compound, space group, case, theory, remark, magnetic moment per atom [Bohr magnetons per atom], lab value
tetragonal Mn₅SbTe₂, "I4/mmm, No. 139", -, rVV10+SOC, -, 1.30, -
monoclinic CdHg₂MnS₄, "Cm, No. 8", -, TASK, not the ground state, 0.63, -
NiRe2O8, P-3m1, -, PBEsol, -, 0.18, -
orthorhombic CoRh₂Ru₂, "Immm, No. 71", -, optB88-vdW, -, 0.18, -
L12 Fe₃Pt, -, under biaxial strain of +1.5% in the (111) plane, r2SCAN+SOC, -, 2.33, "unstrained Fe3Pt (Cu3Au type, Pm-3m): saturation moment per atom 2.24 μB (0 K, ordered state)"
tetragonal CoFe₂Ge, "P4/mmm, No. 123", under biaxial strain of -0.5% in the (100) plane, optB88-vdW, -, 1.32, "unstrained CoFe2Ge (F-43m): saturation moment per atom 1.35 μB (polycrystal, 5 K, SQUID magnetometry at 5 T)"
Gd3ScO, Pm-3m, at 4.5 GPa, HSE06, not the ground state, 4.90, -
Sc2Mn3Sn, C2/m, -, PBEsol, -, 0.84, -
Ti2V3S4Se6, P3m1, -, rVV10, -, 0.19, -
BeCuF4, P21/c, -, MVS, -, 0.17, -
EuC2, I4/mmm, -, PBEsol+SOC, -, 2.22, "EuC2 (C2/c): saturation moment per atom 2.233 μB (ceramic, 2.5 K, vibrating sample magnetometry up to 14 T)"
tetragonal CoNi₃, "I4/mmm, No. 139", -, HSE06, doubtful: the cell isn't fully relaxed, 1.17, "CoNi3 (Fm-3m): saturation moment per atom 0.9 μB (extrapolated to 0 K and infinite field, magnetic induction)"
Cu3Co, R-3m, -, HSE12s, -, 0.52, -
tetragonal AgAsCuO₄, "I4̄, No. 82", +1.5% shear deformation between [100] and [001], PBEsol, -, 0.13, -
NbVF6, I4/mmm, -, PBEsol, -, 0.00, -
Cu2NiSiO4, P2/m, -1.6% uniaxial strain along [001], HLE17, -, 0.25, -
CoMn, Pm-3m, -, r2SCAN+rVV10, -, 2.03, -
monoclinic Ni₆Rh₃Sc₂Y, "C2/m, No. 12", -, PBEsol+SOC, -, 0.19, -
monoclinic AgMnO₂, "C2/m, No. 12", -, mBEEF, not the ground state, 1.00, -
orthorhombic IrMnNiV, "Pmmm, No. 47", -2% strain applied along the [100] axis, WC, doubtful, 0.42, -
cubic CoGaMn₂, "F4̄3m, No. 216", "+3.6% (001) biaxial strain, out-of-plane dimension fixed", PBEsol+SOC, -, 1.95, "unstrained CoGaMn2 (F-43m): saturation moment per atom 0.505 μB (polycrystal, SQUID magnetometry at 5 K in 5 T)"
rhombohedral Mn₄STe₃, "R3m, No. 160", constrained to the Zn₄STe₃ lattice, r2SCAN, -, 2.48, -
triclinic Mn₃O₈V₂, "P1̄, No. 2", constrained to the Zn₃V₂O₈ lattice, r2SCAN, -, 1.15, -
triclinic AsMnSe₄, "P1̄, No. 2", -, r2SCAN+SOC, -, 0.40, -
FeGa2Te4, P-42m, "-3.6% uniaxial strain along [001], other dimensions held", TM, not the ground state, 0.57, -
CuAu-I-type MnPd, -, "+3% [001] uniaxial strain, lateral dimensions fixed", rSCAN, -, 0.00, -
hcp Ni, "P6₃/mmc, No. 194", -, PBEsol, -, 0.65, "Ni (fcc, Fm-3m): saturation moment per atom 0.606 μB (0 K)"
rhombohedral Cl₆OsTl, "R3̄m, No. 166", -, r2SCAN+rVV10, -, 0.00, -
cubic CGd₃Sc, "Pm3̄m, No. 221", constrained to the Gd₃ScO lattice, PBEsol, doubtful, 4.45, -
Rb2VCl3F, Immm, +1.6% uniaxial strain along [001], PBE0-1/3, not the ground state, 0.43, -
tetragonal GaGeMn, "P4/nmm, No. 129", -2.4% strain applied along the [100] axis, LDA+SOC, -, 0.66, "unstrained GaGeMn (P4/nmm): saturation moment per atom 0.5533 μB (4.2 K, saturation magnetization)"
Ti2Ge2O7, C2/m, -, TM, -, 0.17, -